DFT results

Task: estimate the DFT (PBEsol) result for As3 Ga4 In2 P2 Sb1 (P1).
Answer: volume per atom 24.4 A^3/atom

Q: What does MACE-MPA-0 (machine-learned potential) give for ordered HfGe<sub>0.5</sub>Si<sub>0.5</sub>O<sub>4</sub> (C2/m)?
A: The volume per atom is 10.7 A^3/atom.

Task: estimate the AM05 result for A15 Ta<sub>3</sub>Sb.
Answer: volume per atom 18.0 A^3/atom
When it is measured, the volume is 18.24 Å³/atom (diffraction).

Task: estimate the rev-vdW-DF2 result for ordered W<sub>0.5</sub>Mo<sub>0.5</sub>Se<sub>2</sub> (Pmma).
Answer: volume per atom 20.6 A^3/atom

Q: What does DFT (PBE) give for Ga2 In1 N3 (Imm2)?
A: The volume per atom is 13.1 A^3/atom.

Task: estimate the PBE+D3(BJ) result for InGaSe2 (R3m).
Answer: volume per atom 26.7 A^3/atom

Q: What does DFT (PBE) give for Fe1 Pd3 (Pmmm)?
A: The volume per atom is 14.7 A^3/atom.

Q: What does optB88-vdW give for romarchite (SnO)?
A: The volume per atom is 19.1 A^3/atom.
In the lab, it shows a volume of 18.13 Å³/atom (296 K, diffraction).

Task: estimate the DFT (PBE) result for BaSrInTaO6 (I4/mmm).
Answer: volume per atom 14.6 A^3/atom

Q: What does rigid-ion Morse (force field) give for O4 Sn1 Ti1 (Pmmm)?
A: The volume per atom is 11.2 A^3/atom.

Q: What does SevenNet-l3i5 (machine-learned potential) give for beta-NaS?
A: The volume per atom is 22.7 A^3/atom.
Experimentally, NaS (R-3m) has a volume of 26.23 Å³/atom (diffraction).

Task: estimate the r2SCAN meta-GGA result for wurtzite InN (P6<sub>3</sub>mc).
Answer: volume per atom 15.6 A^3/atom
When it is measured, the volume is 15.39 Å³/atom (diffraction).

Q: What does DFT-LDA give for As2 In3 N1 (P3m1)?
A: The volume per atom is 23.0 A^3/atom.

Task: estimate the DFT (PBEsol) result for Ba2 Nb2 O15 Sr3 Ta2 (P3m1).
Answer: volume per atom 13.5 A^3/atom

Q: What does DFT (PBEsol) give for As1 Ga3 P1 Sb1 (Cm)?
A: The volume per atom is 23.5 A^3/atom.

Q: What does DFT (PBEsol) give for B2 Nb1 (Cmmm)?
A: The volume per atom is 9.1 A^3/atom.

Q: What does DFT-LDA give for rock-salt SnSe?
A: The volume per atom is 25.5 A^3/atom.
When it is measured, the volume is 27.27 Å³/atom (diffraction).

Q: What does SevenNet-l3i5 (machine-learned potential) give for MnP-type PdSi (Pnma)?
A: The volume per atom is 15.1 A^3/atom.
In the lab, it shows a volume of 14.51 Å³/atom (diffraction).

Task: estimate the r2SCAN meta-GGA result for ZrTiO4 (P21/m).
Answer: volume per atom 18.8 A^3/atom

Q: What does DFT (PBE) give for Ag1 Cu1 Ga2 Se4 (I-4)?
A: The volume per atom is 24.3 A^3/atom.

Q: What does DFT (PBEsol) give for Cd1 Th2 (I4/mcm)?
A: The volume per atom is 28.4 A^3/atom.

Q: What does PET-OMat-S (machine-learned potential) give for Au1 Sn3 Zr5 (P6<sub>3</sub>/mcm)?
A: The volume per atom is 22.0 A^3/atom.

Q: What does SevenNet-l3i5 (machine-learned potential) give for Fe1 Pd1 Si4 (R-3m)?
A: The volume per atom is 14.2 A^3/atom.

Q: What does DFT (PBEsol) give for ordered In<sub>0.625</sub>Al<sub>0.375</sub>P<sub>0.25</sub>Sb<sub>0.75</sub> (Pm)?
A: The volume per atom is 29.9 A^3/atom.